Calculated properties

FeRb2F5 in P4/mmm, no. 123, neutral F vacancy (2-fold site), supercell of 32 atoms by DFT-r2SCAN (remark: not the ground state) → total magnetization of the cell 19 μ_B, largest local magnetic moment (spin contribution) 4.160 μ_B
Ag3PSe4 in Pmn21, no. 31, (100) surface, thickness t = 11.8 Å by HSE12 → E_vac − E_VBM 5.98 eV
Sn3GeO8 in Immm, no. 71, (010) surface, thickness t = 9.9 Å by DFT-HSE06 → average nearest-neighbour interatomic distance 1.930 Å, vertical distance between the film's topmost and bottommost nuclei 9.323 Å, closest atom–atom distance 1.815 Å
LuPtSn in P-62m, (10-10) surface, 12.8 Å film by DFT-r2SCAN → average nearest-neighbour interatomic distance 2.786 Å, vertical distance between the film's topmost and bottommost nuclei 11.16 Å, closest atom–atom distance 2.692 Å
WO3 in P-421m, Ir substituting for W, 1 in 8 by DD-RSH-CAM → calculated energy of the lowest unoccupied state relative to the highest occupied state 2.002 eV, total magnetization of the cell 3 μ_B, largest local magnetic moment (spin contribution) 1.152 μ_B
PtPdFe4B4 in P4/m, no. 83 by DFT-r2SCAN → total magnetic moment per atom 1.05 μB per atom
InAl3P4 in Cm, (010) surface, 7.9 Å film by HISS → conduction band minimum below the vacuum level 3.54 eV
GaMn4Ta in F-43m, no. 216, neutral Ga vacancy, 24-atom cell, μi = μi(pure element) by DFT-r2SCAN → defect formation energy 3.66 eV
AgPd2Sr2 in P4/mbm, no. 127, (100) surface, thickness t = 11.1 Å by TM (remark: doubtful: it includes the strain energy of another functional's geometry) → surface energy σ 0.92 J/m^2
CoFeSb4 in P2/m, no. 10, (110) surface, thickness t = 8.4 Å by DFT-PBEsol (remark: doubtful) → work function φ 4.57 eV
CaTi2O4-type magnesium chromite, neutral O vacancy (next to 4 Cr), 42-atom cell, μi = μi(pure element) by DFT-HSE06 (remark: not the ground state) → defect formation energy 5.48 eV
PbGe2Br6 in R-3m, no. 166, neutral Ge self-interstitial, supercell of 36 atoms by evGW0@PBEsol → calculated energy of the lowest unoccupied state relative to the highest occupied state 1.572 eV
GaHg2CuTe2S2 in C2, no. 5 by DFT-PBEsol → mean atomic volume 25.8 Å³/atom
LaIrSb in P-62m by MACE-MPA-0 (machine-learned potential) → ΔHf -0.84 eV atom⁻¹
AgCdGaTe3 in Cm, (010) surface, 8.9 Å film by WC (remark: doubtful: it includes the strain energy of another functional's geometry) → surface energy σ 0.28 J/m^2
KAsS3 in P21, no. 4, neutral K vacancy, 30-atom cell, μi = μi(pure element) by DFT-PBEsol → defect formation energy 3.47 eV
PbSnSTe in P21/m, (110) surface, 11.0 Å film by DFT-PBEsol → E_vac − E_VBM 4.36 eV
B2 AlPt, (110) surface, thickness t = 4.3 Å by DFT-PBEsol → near-Fermi-level density of states (DOS, window half-width ≈ 0.2 eV) 0.590 states/eV per atom
BiHgAs in P3m1, no. 156, (11-20) surface, thickness t = 4.1 Å by DFT-r2SCAN → E_vac − E_VBM 4.54 eV
Al5N4As in Cm, no. 8, Sn replacing Al (next to 4 N), 1/15 substitution by DFT (LDA) (remark: doubtful: it includes the strain energy of another functional's geometry) → substitution energy 4.27 eV
SnHfGe2O8 in Cmmm, no. 65, (100) surface, thickness t = 9.7 Å by DFT-PBEsol → surface energy σ 1.17 J/m^2
Zn2Cd2Se3Te in Pm, no. 6, neutral Te self-interstitial, 32-atom cell, μi = μi(pure element) by DFT-PBEsol → defect formation energy 1.81 eV
RuSc2LiO6 in P21/c, no. 14, Zr replacing Sc, 1/8 substitution by DFT-r2SCAN (remark: not the ground state) → total magnetization of the cell 11 μ_B, largest local magnetic moment (spin contribution) 1.726 μ_B
GaZnIr in P-62m, no. 189, neutral Ga vacancy, supercell of 27 atoms by DFT-r2SCAN → near-Fermi-level density of states (DOS, window half-width ≈ 0.4 eV) 0.349 states/eV per atom
NbTaSi in Fmmm, no. 69 by DFT-HSE06 (remark: doubtful: it includes the strain energy of another functional's geometry) → ΔHf -0.69 eV atom⁻¹
In2Ga4As5Sb in C2 by MS-B86bl → calculated energy of the lowest unoccupied state relative to the highest occupied state 0.119 eV
GdFeO3-type VYO3 by DFT-r2SCAN → largest local magnetic moment (spin contribution) 1.617 μ_B; vs expt.: ordered moment 1.6 μB (distorted perovskite, below 71 K, for V, neutron scattering)
SnVMo2S8 in P3m1, no. 156, In replacing Mo (site 1 of 2), 1/6 substitution by r²SCAN+rVV10 (remark: doubtful) → total magnetization of the cell 3.06 μ_B
NpOS in P4/nmm, no. 129 by DFT-PBEsol → lattice parameter a 3.742 Å, length of lattice vector c 6.599 Å, crystal density 10.25 g/cm3, average nearest-neighbour interatomic distance 2.473 Å, closest atom–atom distance 2.279 Å; vs expt.: a = 3.83, c = 6.65 Å (tetragonal), density 9.71 g/cm³ (tetragonal)
Ga5Zn2Ti5 in C2/m, no. 12 by SevenNet-l3i5 (machine-learned potential) → bulk modulus B 113 GPa
Pd4LaSe2 in P42/mnm, no. 136 by SCAN+rVV10 → near-Fermi-level density of states (DOS, window half-width ≈ 0.4 eV) 0.467 states/eV per atom
MoSi2O6 in C2/c, (001) surface, 9.7 Å film by DFT-HSE06 → E_vac − E_VBM 7.96 eV